Computed values

Q: What does DFT-PBE give for hafnium titanium niobium nitride (HfTi2Nb2N5) (space group R3m, no. 160) (-1% uniaxial strain parallel to [0001])?
A: The length of lattice vector a is 3.100 angstrom, the length of lattice vector c is 37.73 angstrom, the mass density is 8.410 g/cm³, the mean nearest-neighbour (NN) spacing is 2.180 angstrom, the shortest Nb–X distance (X in the first shell) is 2.200 angstrom and the longest Nb bond length in the first coordination shell is 2.221 angstrom.

Q: What does HSE06@PBE give for a 2D form of molybdenum selenide (MoSe2) (constrained to the MoS2 lattice)?
A: The conduction band minimum below the vacuum level is 3.4 eV.

Q: What does DFT-r2SCAN give for intermetallic AgAl3 (space group Pm-3m, no. 221)?
A: The calculated bandgap energy is 0.0 eV.

Task: estimate the DFT-PBE result for scandium iron germanide (Sc4Fe4Ge7) (space group Fmmm, no. 69).
Answer: net magnetic moment μ 0.2 μ_B/atom

Task: estimate the DFT (LDA) result for intermetallic MnCoPd3Cu3 (space group P-4m2, no. 115).
Answer: net magnetic moment μ 0.8 μ_B/atom

Q: What does DFT-r2SCAN give for RuCuAl4 (space group I422) (remark: doubtful: it includes the strain energy of another functional's geometry)?
A: The E_f is -0.3 eV per atom.

Task: estimate the PET-OMAD-S (machine-learned potential) result for Ta4WC5 (space group I4/m) (+3% uniaxial strain along [001]).
Answer: volume 11 A^3/atom

Q: What does DFT-r2SCAN give for intermetallic FeMn2Ni (space group P4/mmm, no. 123) (constrained to the FePt2Ni lattice)?
A: The density of states N(E) averaged over approximately EF ± 0.2 eV is 0.760 states/eV per atom, the Fermi velocity averaged over the Fermi surface is 3.593 10⁵ m/s, the spin polarisation near the Fermi level is -60.10 % and the highest spin magnetic moment among all atomic sites is 3.704 μB.

Task: estimate the DFT-PBE result for potassium yttrium sulfide (KYS2) (space group R-3m, no. 166) (biaxial ε∥ = -1.5%, (0001) plane).
Answer: static relative permittivity 12

Task: estimate the PET-OMat-S (machine-learned potential) result for lanthanum cobalt vanadium oxide (La2CoVO6) (space group P4/mmm, no. 123).
Answer: volume 12 A^3/atom

Task: estimate the DFT-PBE result for cobalt nickel germanide (CoNi2Ge6) (space group I4/mmm, no. 139) (biaxial ε∥ = -0.5%, (001) plane).
Answer: strain perpendicular to the (001) plane 0.602 %

Q: What does rev-vdW-DF2 give for MnI2 (space group C2/m) (+0.8% uniaxial strain along [010])?
A: The net magnetic moment μ is 0.0 μ_B/atom.

Task: estimate the PBEsol+D3(BJ) result for gallium aluminum nitride (GaAl2N3) (space group Immm, no. 71) (+1.6% uniaxial strain parallel to [100]).
Answer: hole eff. mass (directional harmonic avg.) 0.719 m0

Task: estimate the MACE-MPA-0+D3(BJ) (machine-learned potential) result for YLuAl2O6 (space group P-3m1) (remark: without LO-TO splitting).
Answer: maximum zone-center phonon frequency (no LO-TO splitting) 839 cm^-1

Task: estimate the DFT-PBEsol result for intermetallic Mo3Fe3Sn2 (space group Amm2, no. 38) (+2.4% uniaxial strain parallel to [001]).
Answer: length of lattice vector a 4.431 angstrom, unit-cell edge length b 5.470 angstrom, length of lattice vector c 10.10 angstrom, mass density 9.397 g/cm³, mean nearest-neighbour (NN) spacing 2.594 angstrom and shortest Sn–X distance (X in the first shell) 2.742 angstrom

Task: estimate the vdW-DF-C09 result for intermetallic TiNiAl2 (space group Pmc2_1, no. 26) (remark: doubtful: it includes the strain energy of another functional's geometry).
Answer: E_f -0.3 eV per atom

Q: What does PBE+D3(BJ) give for titanium vanadium sulfide (Ti3VS8) (space group P2/m, no. 10)?
A: The mean Ti-site bond distance (CN = 6) is 2.402 angstrom.

Q: What does PBE0@PBE give for Lu2O3 (space group P-3m1)?
A: The calculated bandgap energy is 7.1 eV.
Experiment gives Lu2O3 (Ia-3) a band gap of 5.5 eV (optical edge).

Q: What does DFT-r2SCAN give for cubic Laves phase SrIr2?
A: The density of states N(E) averaged over approximately EF ± 0.2 eV is 0.959 states/eV per atom.

Q: What does DFT-PBEsol give for intermetallic SrCu2Ga (space group R-3m, no. 166)?
A: The density of states N(E) averaged over approximately EF ± 0.2 eV is 0.468 states/eV per atom and the Fermi velocity averaged over the Fermi surface is 6.444 10⁵ m/s.

Q: What does DFT-r2SCAN give for Zr4HfO10 (space group Immm) (at 6 GPa)?
A: The volume is 11 A^3/atom.

Task: estimate the DFT-PBE result for ordered PbSe0.25Te0.75 (space group R-3m, no. 166).
Answer: length of lattice vector a 4.577 angstrom, length of lattice vector c 44.84 angstrom, mass density 7.903 g/cm³, mean nearest-neighbour (NN) spacing 3.220 angstrom, shortest Pb–X distance (X in the first shell) 3.139 angstrom and longest Pb bond length in the first coordination shell 3.274 angstrom

Task: estimate the DFT-PBE result for a 2D form of zirconium tin telluride (ZrSnTe4) (uniaxial Δa/a0 = +2.4%, with a the shortest lattice vector).
Answer: E_vac − EF 5.2 eV

Q: What does DFT-PBEsol give for sodium lithium cadmium bromide (Na3Li3CdBr8) (space group C2/m, no. 12) (+1.5% biaxial strain parallel to (100), zero out-of-plane strain) (remark: doubtful)?
A: The hole eff. mass (directional harmonic avg.) is 1.469 m0.

Q: What does DFT-PBEsol give for intermetallic FeNi7 (space group C2/m, no. 12)?
A: The volume is 10 A^3/atom.

Q: What does DFT (LDA) give for BaCaFeH6 (space group F-43m) (remark: doubtful)?
A: The hole eff. mass (directional harmonic avg.) is 6.464 m0.

Task: estimate the MACE-MPA-0 (machine-learned potential) result for SnSiGeO6 (space group P1) (+1.6% biaxial strain in the (010) plane).
Answer: volume 16 A^3/atom

Task: estimate the PET-OMAD-S+D3(BJ) (machine-learned potential) result for ordered GaTe0.5Se0.5 (space group P3m1, no. 156) (remark: without LO-TO splitting).
Answer: maximum zone-center phonon frequency (no LO-TO splitting) 294 cm^-1

Task: estimate the DFT-HSE06 result for a sheet of PbSnO2 (+1.5% uniaxial strain along a shortest lattice vector, other dimensions held).
Answer: calculated lowest direct band-gap energy E_dir 3.335 eV

Q: What does DFT-r2SCAN give for SnCO4 (space group P4/nbm) (remark: doubtful)?
A: The density of states N(E) averaged over approximately EF ± 0.4 eV is 0.034 states/eV per atom.

Task: estimate the SevenNet-l3i5 (machine-learned potential) result for half-Heusler TaFeSb (space group F-43m, no. 216).
Answer: volume 18 A^3/atom

Task: estimate the DFT-PBEsol result for MnNi2Si (space group Fm-3m).
Answer: volume 11 A^3/atom